Calculated properties

Experiment gives CuRhO2 (R-3m) a band gap of 1.9 eV (3-layer polytype, powder, absorption edge in diffuse reflectance). We ran HSE06 hybrid DFT on delafossite CuRhO2 (R-3m) and found that its calculated direct band gap is 3.01 eV and its calculated band gap with SOC is 2.26 eV.
When TaPt2Cu (Pmmn) is calculated with r2SCAN meta-GGA, the mean Bader charge on tantalum atoms is 1.75 e, the mean Bader charge on platinum atoms is -0.93 e and the mean Bader charge on copper atoms is 0.10 e.
We ran r2SCAN meta-GGA on La3VN5 (I4/mcm, no. 140) and found that its 2p orbital population per N atom (occupied states) is 3.9 and its nitrogen 2p band centre (filled states only, Fermi level at zero) is -1.84 eV.
When La2Au3Zn5 (Ibam, no. 72) is calculated with r2SCAN meta-GGA, the plasma frequency is 3.38 eV, the Fermi velocity vF (rms) is 4.06 ×10⁵ m/s, the resistivity–mean free path product (ρλ) is 18.9 ×10⁻¹⁶ Ω m², the smallest intraband plasma frequency is 2.98 eV, the maximum plasma frequency is 3.88 eV and the ρ × λ (best axis) is 13.9 ×10⁻¹⁶ Ω m².
We ran r2SCAN meta-GGA on SrRhPdSnSb (P4/nmm, no. 129) and found that its abs. cross section per particle volume (small sphere in water, 400–700 nm) is 34 μm²/μm³ and its abs. cross section per particle volume (small sphere in water, 700–1350 nm) is 6.9 μm²/μm³.
We ran r2SCAN meta-GGA on Mg3VH7 (P63/mmc) and found that its formation energy is -0.18 eV atom⁻¹.
When Co9Si4B2 (I-42m, no. 121) is calculated with r2SCAN meta-GGA, the shear modulus is 121 GPa, the Young's modulus of elasticity is 310 GPa, the Poisson's ratio is 0.28, the calculated density is 7.39 g/cm3, the bulk modulus of elasticity is 238 GPa and the universal anisotropic index is 0.01.
When HfZrMo (I4mm, no. 107) is calculated with r2SCAN meta-GGA, the absorptive part ε2 of the interband dielectric function averaged from 800 to 2500 nm is 41.